A (111) surface slab of calcium fluoride (CaF2) (thickness of about 13 Å, with substitution of the outermost F by H) was studied in HSE06@PBE, where its ionization potential (IP) equals 6.81 eV.
Within DFT (PBE), a (100)-oriented surface of ordered In0.8Al0.2P (space group Imm2) (t_film = 6.2 Å) is found to have an ionization potential (IP) of 5.35 eV.
A (0001)-oriented surface of hexagonal BiNa3 (space group P63/mmc) (t_film = 4.8 Å) was studied in DFT (PBE), where its ionization potential (IP) equals 2.75 eV.
Within hybrid DFT (HSE06), a sheet of β-GaSe (space group P63/mmc) (4 layers) is found to have an ionization potential (IP) of 5.65 eV. Measurements on GaSe (P-6m2) find an ionisation energy of 5.4 eV (ultraviolet photoemission in ultrahigh vacuum).
A (100)-oriented surface of α-cristobalite SiO2 (space group P41212) (t_film = 5.0 Å) was studied in DFT-LDA, where its ionization potential (IP) equals 9.03 eV. In experiments on SiO2 (amorphous), the ionisation energy is 9.4 eV.
Within DFT (PBE), a (11-20)-oriented surface of ordered PbS0.5Te0.5 (space group R-3m) (t_film = 4.4 Å) is found to have an ionization potential (IP) of 4.85 eV.
A (010)-oriented surface of ordered Cd0.75Zn0.25S0.5Se0.5 (space group Cm) (t_film = 6.3 Å) was studied in DFT (PBE), where its ionization potential (IP) equals 5.76 eV.
Within DFT-LDA, a (11-20)-oriented surface of GeC5 (space group P3m1) (t_film = 8.3 Å) is found to have an ionization potential (IP) of 4.84 eV.
Within DFT (PBEsol), the (100) surface of HfO2 (space group P42/nmc) (14.2 Å film) is found to have an ionization potential (IP) of 5.72 eV.
A (11-20)-oriented surface of ordered Al0.5Ga0.5P (space group P3m1) (t_film = 3.9 Å) was studied in DFT-LDA, where its ionization potential (IP) equals 6.06 eV.
An atomically thin sheet of GeS was studied in DFT (PBEsol) (remark: doubtful: it relaxed to a cell whose proportions differ from the given one's by over 8%), where its ionization potential (IP) equals 4.96 eV.
A (010)-oriented surface of indium gallium aluminum phosphide (InGaAlP3) (space group Imm2) (t_film = 4.0 Å) was studied in DFT (PBE), where its ionization potential (IP) equals 5.52 eV.